Formula & Space group & Case & Method & Remark & Result & measured \\
\hline
Y$_{2}$Mo$_{3}$Si$_{4}$ & P2$_{1}$/c & - & r2SCAN & - & crystallographic density D$_{x}$ 6.36 g/cm^3; ΔE vs. competing phases 6 meV per atom; E$_{coh}$ per atom 5.55 eV atom⁻¹; electronic density of states at the Fermi level N(E$_{F}$) 0.32 per eV per atom & - \\
δ-TiH2 & Fm-3m & - & r2SCAN & - & volume 7.1 Å3/atom & volume = 7.42 Å³/atom (diffraction) \\
Pd4CuAl & C2/m & (100) surface & RPA, on RPBE's structures & - & adsorption energy ΔE$_{ads}$ of H at the random-phase approximation (RPA) level -0.34 eV; CO adsorption energy E$_{ads}$ calculated within the random-phase approximation (RPA) -0.99 eV; E$_{ads}$(H) − E$_{ads}$(CO) (RPA) 0.65 eV & - \\
Y3Pt & Pnma & - & r2SCAN & - & calculated bandgap energy 0.00 eV & - \\
BaCu3O4 & Cmmm & (001) surface, slab: large & RPBE & relaxed again to a volume 9% larger than its try's & RPBE-calculated oxygen adsorption energy ΔE_O* 1.71 eV; ΔE_OH* (RPBE) -0.06 eV; RPBE adsorption energy of O relative to that of OH 1.77 eV & - \\
Li$_{2}$NiGa & F-43m & - & r2SCAN & - & modulus of elasticity in shear 40 GPa; tensile modulus 101 GPa & - \\
BaMg$_{2}$O$_{3}$ & Cmc2$_{1}$ & without spin polarization & r2SCAN & - & volume 15.0 Å3/atom & - \\
Pd5Te2 & C2/m & (31-1) surface, slab: large & RPBE & - & ΔE_OH* (RPBE) 0.80 eV & - \\
TlCu(SO4)(OH) & P21/m & - & r2SCAN+U+rVV10 & - & E$_{form}$ -1.29 eV atom⁻¹ & - \\
ZrAg2Si2 & I4/mmm & (112) surface & r2SCAN & - & surface energy per unit area 0.86 J/m2 & - \\
PbCd$_{12}$Zn$_{3}$Se$_{16}$ & I-43m & - & r2SCAN+rVV10 & - & net spin moment 0.00 μB/atom & - \\
Cs$_{2}$GeO$_{2}$Se & P-1 & - & HSE06 & - & calculated lowest direct bandgap 3.83 eV; calculated E$_{g}$^SOC 3.77 eV & - \\
InGa7As8 & F-43m & interstitial O & the study of a defect (r2SCAN, against HSE06's band edges) & - & defect formation energy for a midgap Fermi level, minimized over the allowed atomic chemical potentials 1.91 eV; interstitial E$_{f}$ at E$_{F}$ = E$_{g}$/2 (elemental chemical potential) -0.96 eV & - \\
La$_{3}$YO$_{6}$ & Ia-3 & - & HSE06 & - & calculated lowest direct bandgap 4.80 eV; crystallographic density D$_{x}$ 5.74 g/cm^3; ΔE vs. competing phases 21 meV per atom & - \\
(012) PbTi$_{7}$O$_{16}$ surface & P1 & - & r2SCAN & - & surface energy per unit area 0.94 J/m2 & - \\
Ba$_{8}$Sr$_{2}$Au$_{3}$RhO$_{16}$ & Pmm2 & - & r2SCAN & - & volume 17.1 Å3/atom & - \\
Mo$_{3}$N$_{2}$ & C2/m & - & r2SCAN & - & bulk elastic modulus 337 GPa & - \\
LaV$_{3}$O$_{9}$ & P2$_{1}$/m & - & HSE06 & - & calculated lowest direct bandgap 4.38 eV; crystallographic density D$_{x}$ 4.16 g/cm^3; ΔE vs. competing phases 23 meV per atom & - \\
double perovskite Ba$_{2}$ZnMoO$_{6}$ & - & - & r2SCAN+rVV10 & - & volume 13.2 Å3/atom & - \\
Sc6WO12 & R-3 & - & a search for hops corrected in HSE06 (with a learned potential, which alone relaxed some or all structures) & here with no correction for the supercell's size & HSE06-calculated migration energy E$_{m}$ of Cu_i along the easiest route 1.022 eV & - \\
Al2SnO5 & Cmcm & (110) surface & r2SCAN & - & ionisation energy 7.00 eV & - \\
Ti2TcIr & Fm-3m & (111) surface & r2SCAN+rVV10 & - & vacuum work function 3.71 eV & - \\
PbCd$_{16}$Zn$_{15}$Se$_{32}$ & I-4m2 & light: sun, lifetime: 1, gap: HSE06, bands: semilocal & a photovoltaic cell's simulation (drift-diffusion, with HSE06's gap and AMSET on r2SCAN's bands) & - & solar cell efficiency 9.5 %; V$_{oc}$ under sunlight 0.68 V; short-circuit current density J$_{sc}$ normalized to solar irradiance 207 mA/W; FF (solar illumination) 67 % & - \\
KMg$_{2}$Cd$_{2}$As$_{3}$ & R-3m & - & r2SCAN & - & net spin moment 0.00 μB/atom & - \\
Tl$_{2}$V$_{3}$O$_{8}$ & P4bm & - & r2SCAN+U & - & volume 16.7 Å3/atom & - \\
SrCaGe & Pnma & - & derived from HSE06, and from the study of doping limits (r2SCAN, against HSE06's band edges) & - & energy difference between the n-type and p-type doping limits 1.93 eV & - \\
ordered Hf$_{0.25}$Ti$_{0.75}$N & Cmmm & - & PBEsol & - & weighted surface energy of the Wulff shape 1.519 J/m2; degree of flatness of the equilibrium particle shape 1; crystal elongation from the Wulff construction 1.01; sphericity of the equilibrium crystal shape 0.81; formation energy of a 5 nm nanoparticle -1.743 eV atom⁻¹ & - \\
BaNiF$_{4}$ & Cmc2$_{1}$ & - & HSE06 & - & maximum on-site magnetic moment 1.74 Bohr magnetons; magnetization 0.00 T; FM stabilisation energy against the most favourable competing order -28 meV per magnetic atom & ordered moment = 1.96 μB (orthorhombic, for Ni, 4.2 K) \\
Ti$_{6}$CN$_{5}$ & C2/m & - & r2SCAN & - & r2SCAN-calculated hydrogen adsorption energy ΔE_H 0.28 eV; energy of adsorption of OH (r²SCAN meta-GGA) -0.966 eV; r2SCAN adsorption energy of H relative to that of OH 1.24 eV & - \\
(110) cubic AlAs surface & - & - & HSE06, as a correction to r2SCAN+rVV10 & - & ionization energy (HSE06) 5.78 eV; depth of the HSE06 conduction band minimum below the vacuum level 3.71 eV & AlAs (F-43m): ionisation energy = 6 eV, electron affinity = 3.5 eV (300 K) \\
Al$_{35}$SbAs$_{36}$ & P-3m1 & - & r2SCAN & - & bulk elastic modulus 92 GPa & - \\
NaCl-type BaTe & - & - & r2SCAN+rVV10 & - & crystallographic density D$_{x}$ 5.08 g/cm^3; ΔE vs. competing phases -314 meV per atom; E$_{coh}$ per atom 4.46 eV atom⁻¹ & density = 5.13 g/cm³ (298 K), cohesive energy = 707 kJ/mol (heats of formation) \\